DFT results

crystal	space group	system	experimental value	method	remark	result
MnPt8	I4/mmm	+6.75% shear strain between [100] and [001]	-	DFT (r2SCAN)	-	density of states within about 0.2 eV of the Fermi energy 0.969 states/eV per atom; near-E_F spin polarization 14.96 %; maximum site-projected spin moment 4.100 μ_B; energy difference ΔE with respect to the unstrained lattice 23.52 meV atom⁻¹; shearing stress (τ) 7.286 GPa
L10 PtCo	P4/mmm	[001] axis strained uniaxially by -2%	PtCo (P4/mmm): ordered moment = 1.7 μB (for Co, on a powder)	revTPSS	-	density of states within about 0.2 eV of the Fermi energy 0.963 states/eV per atom; Fermi-surface average of v_F 4.111 10⁵ m/s; near-E_F spin polarization -59.68 %; maximum site-projected spin moment 1.905 μ_B; energy difference ΔE with respect to the unstrained lattice 3.759 meV atom⁻¹; axial stress under uniaxial loading (tensile positive) -4.546 GPa
La2Ir2Zn	Immm	on the lattice of La2Ni2Zn	-	BLYP	-	density of states within about 0.2 eV of the Fermi energy 0.711 states/eV per atom
Ni2SrAs2	I4/mmm	(100) biaxial strain, ε_∥ = +3%, ε_⊥ = 0	-	hybrid DFT (HSE06)	-	density of states within about 0.2 eV of the Fermi energy 0.392 states/eV per atom; energy difference ΔE with respect to the unstrained lattice 16.10 meV atom⁻¹; ⟨σ_∥⟩ (tension positive) 4.410 GPa
ordered Al0.5In0.5Pt	Cmcm	-	-	DFT (r2SCAN)	-	density of states within about 0.2 eV of the Fermi energy 0.240 states/eV per atom
La2Ag4ZnIn3	Amm2	+4.5% shear strain between [100] and [010]	-	hybrid DFT (HSE06)	doubtful	density of states within about 0.2 eV of the Fermi energy 0.511 states/eV per atom
Sn8PdCu	C222	-	-	DFT-PBEsol	-	density of states within about 0.2 eV of the Fermi energy 0.409 states/eV per atom; shear modulus (VRH average) 23.92 GPa; Hill-averaged Young's modulus 63.96 GPa; ν_H 0.337; longitudinal sound velocity v_l (polycrystalline) 3.501 km s⁻¹; aggregate shear-wave velocity V_S 1.736 km s⁻¹
Cu3Ba2S5	Cmmm	+3% equibiaxial strain in (001)	-	hybrid DFT (HSE06)	-	density of states within about 0.2 eV of the Fermi energy 0.218 states/eV per atom; energy difference ΔE with respect to the unstrained lattice 18.06 meV atom⁻¹; ⟨σ_∥⟩ (tension positive) 3.730 GPa